Compound, Symmetry, System, Theory, Remark, Result, expt.
CuInSe2, Pmc21, -, r2SCAN+rVV10, -, volume per atom 24.2 Å3/atom, CuInSe2 (I-42d): volume = 24.24 Å³/atom (diffraction)
ordered In0.3Al0.7Sb, C222, -, r2SCAN+rVV10, -, rigidity modulus 29 GPa; Young modulus 73 GPa, -
GaNi14Sb, P4/mmm, -, DFT-r2SCAN, the magnetic order is undecided, net magnetization 0.49 Bohr magnetons per atom, -
EuPd6Y, P4/mmm, -, DFT-r2SCAN, -, mass per unit volume 10.41 g/cm^3; energy above the convex hull of competing phases 20 meV atom⁻¹; cohesion energy 4.59 eV/atom; density of states at the Fermi level 0.85 per eV per atom, -
Cs3O4Ta, P2_13, -, DFT-HSE06, -, theoretical smallest valence-to-conduction band separation at the same k-point 5.47 eV, -
NiV2O6, C2/m, -, r2SCAN+U+rVV10, -, bulk elastic modulus 103 GPa, -
BiK2NaO4(10-1), P2/c, "atoms: as cut, against: water", band alignment in G0W0 (on r2SCAN's bands), -, "quasiparticle ionisation energy (IE) from G_0W_0 6.47 eV; depth of the G0W0 quasiparticle conduction band edge below the vacuum level 3.20 eV; G₀W₀ band-edge margin for HER at pH 7 0.82 eV; G0W0 driving force for oxygen evolution at pH 7 1.22 eV; G0W0 min(HER margin, OER margin) at pH = 7 0.82 eV", -
Al8Cu15GaIn8S32, P-4, -, r2SCANh, -, enthalpy of formation -0.82 eV/atom, -
Be3SiW2(010), Cmcm, -, DFT-r2SCAN, -, work function 4.78 eV, -
KCaLaF6, Cmcm, -, DFT-r2SCAN, -, volume per atom 15.7 Å3/atom, -
GeMg2N4Sn, I-4, hydrogen interstitial (H_i), DFT-r2SCAN, -, ΔV on adding one H atom 8.9 Å³; difference in total cell magnetic moment (with minus without one interstitial H atom) 0.00 μB, -
ZrW2B3, Cmcm, (010) surface, DFT-r2SCAN, -, work function 3.68 eV, -